[HSE06, corrected for spin-orbit coupling] Hg3Tl2S4 (C2/c, No. 15): calculated Eg = 2.48 eV; vs experimental value: optical gap = 2.05 eV (at an unstated temperature)